[MACE-MPA-0+D3(BJ) (machine-learned potential)] GeO2 [P6322]: volume per atom = 17.9 Å^3/atom; vs experimental value: GeO2 (P42/mnm): volume = 9.20 Å³/atom (diffraction)
[PET-MAD-S 1.6+D3(BJ) (machine-learned potential)] Y3InGa3AlN8 [Pm]: volume per atom = 14.1 Å^3/atom
[MACE-MPA-0 (machine-learned potential)] Ag7AuZn8 [Pm-3m]: volume per atom = 16.1 Å^3/atom
[PET-OMat-S (machine-learned potential)] PtNi6 [C2/m]: volume per atom = 11.6 Å^3/atom
[PBE+D3(BJ)] PbHfNP [R3m]: volume per atom = 18.4 Å^3/atom
[WC] Pd4Si3Ge [Pm]: volume per atom = 15.1 Å^3/atom
[PET-OMat-S+D3(BJ) (machine-learned potential)] Al2GaSe2S [Cm]: volume per atom = 23.5 Å^3/atom
[SevenNet-l3i5 (machine-learned potential)] Cd4Se3S [P-43m]: volume per atom = 29.0 Å^3/atom